According to rev-vdW-DF2, ScB2N3 in Fmm2 has a harmonic mean of the directional hole effective masses of 1.151 m_0. At the PET-MAD-S 1.6 (machine-learned potential) level, C1 N5 Ti6 in P2/m, No. 10 shows a Hill shear modulus of 159.6 GPa and a Hill Young's modulus EH of 394.6 GPa. At the r²SCAN+D3(BJ) level, γ-GaSe in R3m (-2% biaxial strain in the (0001) plane) (remark: doubtful) shows an electron effective mass of 0.33 m_0. In the lab, unstrained GaSe (phase not stated) shows an electron mass of 0.5 m_e (in the basal plane). According to GGA-PBE, cubic PbTiO₃ (optimized from Pm-3m input geometry) has an E_f of -2.25 eV/atom. Experimentally, PbTiO3 (P4mm) has a formation enthalpy of -1195 kJ/mol (298 K). At the PET-OMat-S (machine-learned potential) level, FeAuB₈ (iron gold boride) in C2/m, No. 12 shows a Hill shear modulus of 104.1 GPa, a Hill Young's modulus EH of 263.4 GPa, a ν_VRH of 0.265, a longitudinal sound velocity vl (polycrystalline) of 6.970 km/s, a transverse elastic wave velocity in the polycrystal of 3.943 km/s and a ΘD (elastic) of 642.0 K. According to MACE-MPA-0 (machine-learned potential), Sc₂YAlO₆ (scandium yttrium aluminum oxide) in R3, No. 146 has a Hill shear modulus of 81.85 GPa, a Hill Young's modulus EH of 209.3 GPa, a second-order elastic constant C11 of 308.8 GPa, a second-order elastic constant C12 of 137.5 GPa, a second-order elastic constant C13 of 92.73 GPa and a second-order elastic constant C33 of 201.2 GPa. According to GGA-PBE, RhCu5Al2 in R-3m has an E_f of -0.26 eV/atom. According to MACE-MPA-0+D3(BJ) (machine-learned potential), Sc₂AlBiO₆ (scandium aluminum bismuth oxide) in R3, No. 146 (100% unlike-species pairs, R3 ordering) has a mean atomic volume of 12.0 Å³ per atom. According to DFT-LDA, TaVO₅ (tantalum vanadium oxide) in Pmm2, No. 25 (sheared by +1.5% between the [010] and [001] axes) has a harmonic mean of the directional hole effective masses of 2.309 m_0. According to GGA-PBE, ordered GeS₀.₄Se₀.₆ in C2/m, No. 12 (1 GPa) has a mean atomic volume of 21.4 Å³ per atom. At the GFN1-xTB (tight binding) level, fcc Ir in Fm-3m, No. 225 (3 GPa) shows a mean atomic volume of 15.0 Å³ per atom. When Ir (Fm-3m) at ambient pressure is measured, the volume is 14.15 Å³/atom (diffraction). According to r²SCAN, β-Ge₃N₄ ((0001) in-plane biaxial strain of +2.4%, no out-of-plane cell relaxation) (remark: doubtful) has a harmonic mean of the directional hole effective masses of 3.295 m_0.